{"compound": "bcc barium metal", "method": "DFT-PBEsol", "DOS near EF (about ±0.4 eV) [states/eV per atom]": 1.404, "direction-averaged Drude plasma frequency [eV]": 3.049, "direction-averaged ρλ [10⁻¹⁶ Ω m²]": 22.51}
{"compound": "2H-MoTe2", "space_group": "P63/mmc", "system": "sheet, 3 layers", "method": "DFT-PBEsol", "conduction-band effective mass [m_0]": 0.53}
{"compound": "Janus PtSSe", "space_group": "P3m1", "system": "2D sheet, 2 monolayers", "method": "DFT (LDA)", "remark": "doubtful", "ionisation energy [eV]": 5.79}
{"compound": "cubic ordered Cs0.25Rb0.75H", "space_group": "Pm-3m", "method": "PBE+D3", "mean clamped-ion dielectric constant": 2.895}
{"compound": "monoclinic carborundum (SiC)", "space_group": "C2", "method": "DFT-PBE", "cell parameter a [angstrom]": 4.286, "b [angstrom]": 14.11, "c-axis lattice parameter [angstrom]": 2.939}
{"compound": "rhombohedral PbTl2GeTe2", "space_group": "R3m", "method": "PBE+D3(BJ)", "cell parameter a [angstrom]": 4.480, "c-axis lattice parameter [angstrom]": 36.74, "mass density [g/cm^3]": 7.362, "average nearest-neighbor distance [angstrom]": 2.831, "average interlayer spacing [angstrom]": 12.25}
{"compound": "trigonal dilithium hexafluorozirconate", "system": "(10-10) facet, film 4.3 angstroms in thickness", "method": "DFT (LDA)", "remark": "doubtful: it includes the strain energy of another functional's geometry", "surface energy σ [J/m²]": 0.55}
{"compound": "Hf2ZrTiTe8", "space_group": "P2/m", "method": "DFT (LDA)", "theoretical VBM–CBM gap [eV]": 0.00}
{"compound": "Zr2InC MAX phase", "space_group": "P6_3/mmc", "system": "(10-10) facet, film 8.7 angstroms in thickness", "method": "DFT-r2SCAN", "theoretical VBM–CBM gap [eV]": 0.00}
{"compound": "monoclinic ordered Ge0.5Si0.5O2", "space_group": "P2/c", "system": "(001) facet, film 9.3 angstroms in thickness", "method": "HSE06@PBE", "ionisation energy [eV]": 8.71}
{"compound": "orthorhombic WMo2", "space_group": "Cmcm", "system": "(001) facet, film 4.4 angstroms in thickness", "method": "DFT-r2SCAN", "theoretical VBM–CBM gap [eV]": 0.00}
{"compound": "demicheleite-(I) (bismuth sulfide iodide)", "system": "chlorine substituting for sulfur (Cl_S), site fraction 1/8", "method": "MACE-MPA-0 (machine-learned potential)", "remark": "doubtful: it includes the strain energy of another functional's geometry", "substitutional energy [eV]": -0.60}
{"compound": "tetragonal Mg2ZrO4", "space_group": "I-42d", "method": "DFT-PBEsol", "conduction-band effective mass [m_0]": 0.44}
{"compound": "HfZr2W3N6", "space_group": "P3", "method": "DFT-PBEsol", "heat of formation [eV per atom]": -1.08}
{"compound": "tetragonal SnSi2", "space_group": "I-4m2", "method": "GFN1-xTB (tight binding)", "atomic volume [Å³/atom]": 25.1}
{"compound": "orthorhombic TiNbGe4", "space_group": "F222", "system": "(110) facet, film 4.3 angstroms in thickness", "method": "DFT-PBEsol", "DOS near EF (about ±0.2 eV) [states/eV per atom]": 0.543}
{"compound": "lonsdaleite elemental silicon", "system": "(0001) facet, d_slab = 9.5 Å, hydrogen termination", "method": "HSE06@PBE", "ionisation energy [eV]": 4.94}
{"compound": "fcc metallic rhodium", "system": "(110) facet, film 6.7 angstroms in thickness", "method": "DFT-PBE", "DOS near EF (about ±0.2 eV) [states/eV per atom]": 1.825}
{"compound": "WSnTe4", "space_group": "Imma", "system": "(110) surface, 11.1 Å film", "method": "DFT-r2SCAN", "surface energy σ [J/m²]": 0.13}
{"compound": "hexagonal ordered Cd0.5Zn0.5", "space_group": "P-6m2", "system": "(11-20) facet, film 10.2 angstroms in thickness", "method": "PW91", "remark": "doubtful: it includes the strain energy of another functional's geometry", "surface energy σ [J/m²]": 0.41}
{"compound": "orthorhombic ordered In0.5Ga0.5P", "space_group": "Pmn2_1", "system": "(100) facet, film 8.0 angstroms in thickness", "method": "DFT-PBEsol", "CBM depth below vacuum [eV]": 4.04}
{"compound": "HfZrN2", "space_group": "P4/mmm", "system": "(110) surface, 6.8 Å film", "method": "DFT-PBE", "average nearest-neighbor distance [angstrom]": 2.219, "slab thickness between the outermost nuclei [angstrom]": 4.803, "shortest interatomic distance [angstrom]": 2.139}
{"compound": "calcite lutetium orthoborate", "system": "chlorine substituting for oxygen (Cl_O), Cl doping level: 5.56%", "method": "DFT-PBEsol", "remark": "doubtful: the cell's symmetry or starting geometry may have kept it from a lower structure", "maximum local spin moment [μ_B]": 0.247}
{"compound": "tetragonal WSiO4", "space_group": "I-4m2", "system": "antimony substituting for tungsten (Sb_W), site fraction 1/4", "method": "DFT-PBE", "remark": "doubtful", "maximum local spin moment [μ_B]": 0.287}
{"compound": "Sr2HfRuO6", "space_group": "I4/m", "method": "PW91", "DOS near EF (about ±0.4 eV) [states/eV per atom]": 0.286, "spin polarisation of the electronic states near the Fermi level [%]": -74.88, "maximum local spin moment [μ_B]": 1.364}
{"compound": "PbSnSe2Te", "space_group": "R3m", "system": "sheet, 2 layers", "method": "r²SCAN+rVV10+SOC", "theoretical VBM–CBM gap [eV]": 0.00}
{"compound": "rhombohedral ordered In0.8Al0.2P", "space_group": "R3m", "method": "DFT-PBEsol", "bulk modulus B0 [GPa]": 70}
{"compound": "tetragonal ordered AlP0.5Sb0.5", "space_group": "P-4m2", "system": "neutral antimony vacancy defect (Vac_Sb), 32-atom host supercell", "method": "rSCAN", "theoretical maximum gap around the Fermi energy [eV]": 0.731, "theoretical E_LUMO − E_HOMO [eV]": 0.000}
{"compound": "zinc blende cadmium(II) telluride", "method": "DFT-PBE", "atomic volume [Å³/atom]": 36.3, "experiment": "volume 34.01 Å³/atom (diffraction)"}
{"compound": "tetragonal Sc2CN", "space_group": "P4/mmm", "system": "(110) facet, film 4.6 angstroms in thickness", "method": "DFT-PBE", "DOS near EF (about ±0.2 eV) [states/eV per atom]": 0.572}
{"compound": "zinc-blende SiGe", "space_group": "F-43m", "method": "revPBE", "theoretical VBM–CBM gap [eV]": 0.63, "experiment": "Si0.5Ge0.5 (alloy, amorphous): optical gap 1.43 eV (film, hydrogenated a-Si,Ge:H, about 50 at.% Ge, magnetron sputtered, Tauc plot)"}
{"compound": "W2MoC3", "space_group": "P-6m2", "method": "revTPSS", "DOS near EF (about ±0.4 eV) [states/eV per atom]": 0.175}